## SnPbO<sub>4</sub> (Cmmm, no. 65)
r²SCAN results
hole mass (along a): 1.6 m_e
hole mass (along b): 1.7 m_e
hole mass (along c): 2.1 m_e

## Ir<sub>12</sub>RuCo<sub>3</sub> (P4/mmm, no. 123), 193Ir Mössbauer parameters
r²SCAN results
mean isomer shift against Ir metal: 0.42 mm/s

## Sn<sub>2</sub>Ir<sub>2</sub>RhMgY<sub>3</sub> (Amm2, no. 38)
r²SCAN results
mean interband ε2 from 800 to 2500 nm: 39

## SnGaRh<sub>4</sub>Mg<sub>2</sub> (P4/mmm, no. 123)
r²SCAN results
shear modulus: 92.3 GPa
Young's modulus: 234 GPa
Poisson ratio: 0.27
density: 9.17 g/cm³
hydrostatic bulk modulus: 170 GPa
universal anisotropy index: 0.05

## IrRuCo (Cmcm, no. 63)
r²SCAN results
magnetic moment: 0.00 μB per atom

## SbH<sub>3</sub>SO<sub>4</sub>F<sub>6</sub> (P-1, no. 2)
r2SCAN+rVV10 results
nearest neighbours (H–O): 1.00 Å
nearest neighbours (S–O): 1.41 Å
nearest neighbours (H–F): 1.53 Å
nearest neighbours (Sb–F): 1.87 Å

## GaCoFeTa (F-43m, no. 216)
r²SCAN results
states at the Fermi level per eV per atom of its element (Ta 5d): 0.22
states at the Fermi level per eV per atom of its element (Fe 3d): 0.34
states at the Fermi level per eV per atom of its element (Co 3d): 0.34
states at the Fermi level per eV per atom of its element (Ga 4s): 0.008
states at the Fermi level per eV per atom of its element (Ga 4p): 0.13

## C<sub>10</sub>H<sub>12</sub>S<sub>3</sub> (C2/m, no. 12)
r2SCAN+rVV10 results
distance to the next valence band: 0.01 eV

## Ti4MoPd (P4/mmm)
r²SCAN results
reflectance (450 nm): 54 %
reflectance (550 nm): 60 %
reflectance (633 nm): 62 %
reflectance (650 nm): 61 %

## Ba3Rh4In2 (C2/m)
r²SCAN results
elastic constant (C44): 20.8 GPa
elastic constant (C55): 21.4 GPa
elastic constant (C66): 16.0 GPa
elastic constant (C15): -4.9 GPa
elastic constant (C25): 7.3 GPa
elastic constant (C35): 11.7 GPa

## PdK<sub>2</sub>BrCl<sub>3</sub> (Amm2, no. 38)
r2SCAN+rVV10 results
mean Bader charge (K): 0.86 e
mean Bader charge (Pd): 0.58 e
mean Bader charge (Br): -0.50 e
mean Bader charge (Cl): -0.60 e

## MgTiSn4 (I4/mcm), 119Sn Mössbauer spectrum
r²SCAN results
isomer shift against CaSnO3 or SnO2 (Sn): 2.33 mm/s
quadrupole splitting (Sn): 1.86 mm/s
field gradient Vzz (Sn): -22.0 ×10²¹ V/m²
field gradient's asymmetry (Sn): 0.36

## Cs<sub>2</sub>Br<sub>5</sub>Cl<sub>12</sub> (C2/m, no. 12)
r2SCAN+rVV10 results
hole mass (along b): 9.4 m_e
hole mass (along a): 10 m_e
hole mass (normal to the ab plane): 32 m_e

## Ru2EuAs2 (I4/mmm)
r²SCAN results
bulk modulus: 81 GPa

## SrGeO<sub>3</sub> (C2/c, no. 15)
r²SCAN results
mean Bader basin volume (Sr): 16.9 Å³
mean Bader basin volume (Ge): 8.4 Å³
mean Bader basin volume (O): 16.7 Å³

## Au<sub>3</sub>Rb<sub>6</sub>O (R-3, no. 148)
r²SCAN results
states at the Fermi level: 0.37 per eV per atom

## Al<sub>3</sub>W<sub>4</sub>Ti<sub>2</sub>C<sub>3</sub> (C2/c, no. 15)
r²SCAN results
plasma frequency: 3.14 eV
rms Fermi velocity: 3.45 ×10⁵ m/s
resistivity times mean free path: 18.5 ×10⁻¹⁶ Ω m²
lowest plasma frequency: 2.08 eV
highest plasma frequency: 3.70 eV
resistivity times mean free path along best axis: 14.1 ×10⁻¹⁶ Ω m²

## ZnIr<sub>3</sub>Y<sub>2</sub>Ge<sub>4</sub> (P-4m2, no. 115)
r²SCAN results
width of hyperbolic range: 0.00 eV
mean interband ε2 from 800 to 2500 nm: 37

## C<sub>2</sub>H<sub>9</sub>AsN<sub>4</sub>O<sub>4</sub>S (P-1, no. 2)
r2SCAN+rVV10 results
hole mass (at 3° from the normal to the ac plane): 3.4 m_e
hole mass (at 2° from a): 9.6 m_e

## CoZrSc (Cmc2<sub>1</sub>, no. 36)
r²SCAN results
formation energy: -0.12 eV per atom

## UI4Br (P-1)
r2SCAN+rVV10 results
magnetic moment: 0.00 μB per atom

## Ir<sub>4</sub>HfScSi<sub>2</sub> (Amm2, no. 38)
r²SCAN results
absorption of a small sphere in water (400 to 700 nm): 13 μm²/μm³
absorption of a small sphere in water (700 to 1350 nm): 6.4 μm²/μm³

## Mn3Ni12Cu (P4/mmm)
r²SCAN results
plasma frequency: 5.07 eV
rms Fermi velocity: 4.08 ×10⁵ m/s
resistivity times mean free path: 10.2 ×10⁻¹⁶ Ω m²
lowest plasma frequency: 4.74 eV
highest plasma frequency: 5.23 eV
resistivity times mean free path along best axis: 9.07 ×10⁻¹⁶ Ω m²

## Cu<sub>2</sub>MnSrBaAs<sub>2</sub>O<sub>2</sub> (I4mm, no. 107)
r²SCAN results
electrons per atom (filled shells, Ba 5p): 5.9
band centre from the Fermi level (filled shells, Ba 5p): -12.99 eV
electrons per atom (filled shells, Mn 3d): 5.2
band centre from the Fermi level (filled shells, Mn 3d): -3.57 eV
electrons per atom (filled shells, Cu 3d): 9.7
band centre from the Fermi level (filled shells, Cu 3d): -3.00 eV

## SnBaNa<sub>2</sub>S<sub>4</sub> (I-42m, no. 121)
HSE results
computed least direct gap: 3.65 eV
computed band gap with spin-orbit coupling: 3.64 eV
computed least direct gap with spin-orbit coupling: 3.64 eV
experimental value: SnBaNa2S4 (I-42d): band gap 3.27 eV (powder); SnBaNa2S4 (tetragonal, I-42d): band gap 3.27 eV (single crystal)

## CaLa2VO6 (P21/c)
r2SCAN+U results
nearest neighbours (V–O): 1.88 Å
nearest neighbours (Ca–O): 2.27 Å
nearest neighbours (La–O): 2.36 Å

## CoFe<sub>2</sub>Zr<sub>3</sub> (P4/mmm, no. 123)
r²SCAN results
states at the Fermi level: 0.76 per eV per atom

## CuNi5Br12 (C2/m)
r2SCAN+U+rVV10 results
nearest neighbours (Cu–Br): 2.45 Å
nearest neighbours (Ni–Br): 2.52 Å

## GaPdNiBa (R3m, no. 160)
r²SCAN results
states at the Fermi level: 0.53 per eV per atom

## IrY<sub>2</sub>LiO<sub>6</sub> (P2<sub>1</sub>/c, no. 14)
r²SCAN results
Curie Weiss temperature: -13 K

## Na<sub>2</sub>TeF<sub>6</sub> (P-31m, no. 162)
r²SCAN results
nearest neighbours (Te–F): 2.09 Å
nearest neighbours (Na–F): 2.28 Å

## Ca<sub>3</sub>P<sub>2</sub> (Ia-3, no. 206)
r2SCAN+rVV10 results
electron density of states mass: 1.5 m_e
effective density of conduction states at 300 K: 4.5e+19 per cm³
distance to the next conduction band: 0.00 eV
hole mass: 23 m_e
hole density of states mass: 21 m_e
effective density of valence states at 300 K: 2.3e+21 per cm³